* Ta4Nb2Al7 (#166): r²SCAN volume per atom 16.2 A^3/atom
* BaPtZn (#129): r²SCAN volume per atom 25.2 A^3/atom
* GeSbI (#166): r²SCAN+D4 volume per atom 34.1 A^3/atom
* Ti3Te2 (#139): r²SCAN+rVV10 volume per atom 22.1 A^3/atom
* Cr3B2 (#65), no spin: r²SCAN volume per atom 8.9 A^3/atom
* BaSiAs2 (#122): HSE06 volume per atom 27.1 A^3/atom
* hexagonal GaTe: r²SCAN volume per atom 31.8 A^3/atom [expt.: GaTe (C2/m): volume = 29.94 Å³/atom (diffraction)]
* ScTiCo2Si2 (#31): r²SCAN volume per atom 13.8 A^3/atom